Volume: calculated and measured

### C18H12CoN2S2 (P21/c)
| source | value | notes |
|---|---|---|
| r²SCAN+rVV10 | 9.74 Å³/atom | calculated |
| measured | 10.12 Å³/atom | 218 K, diffraction |
| measured | 10.17 Å³/atom | 245 K, diffraction |

### Sr3P4O13 (P-1)
| source | value | notes |
|---|---|---|
| r2SCAN | 13.5 Å³/atom | calculated |
| measured | 13.49 Å³/atom | diffraction |

### CeNi12B6 (Cmc21)
| source | value | notes |
|---|---|---|
| r2SCAN | 10.06 Å³/atom | calculated |
| measured | 10.35 Å³/atom | diffraction |

### C6H7O3F (P1)
| source | value | notes |
|---|---|---|
| rVV10 | 8.059 Å³/atom | calculated |
| HSE06+D3 | 8.28 Å³/atom | calculated |
| PET-OMat-S+D3(BJ) (machine-learned potential) | 8.386 Å³/atom | calculated |
| measured | 8.39 Å³/atom | 150 K, diffraction |

### C6H15N3O7 (C2/c)
| source | value | notes |
|---|---|---|
| r²SCAN+rVV10 | 7.99 Å³/atom | calculated |
| measured | 8.52 Å³/atom | 293 K, diffraction |

### C6H10N18O4 (P21/c)
| source | value | notes |
|---|---|---|
| r²SCAN+rVV10 | 9.62 Å³/atom | calculated |
| measured | 9.88 Å³/atom | 173 K, diffraction |

### tetragonal CsAuCl3 perovskite (I4/mmm)
| source | value | notes |
|---|---|---|
| r2SCAN | 30.56 Å³/atom | calculated |
| PBE0 | 32.91 Å³/atom | calculated |
| HSE06 | 32.5 Å³/atom | calculated |
| measured | 30.49 Å³/atom | diffraction |

### Dy2CuB8O16 (P21/c)
| source | value | notes |
|---|---|---|
| r²SCAN+U | 9.79 Å³/atom | calculated |
| r2SCAN | 9.79 Å³/atom | calculated |
| measured | 9.87 Å³/atom | diffraction |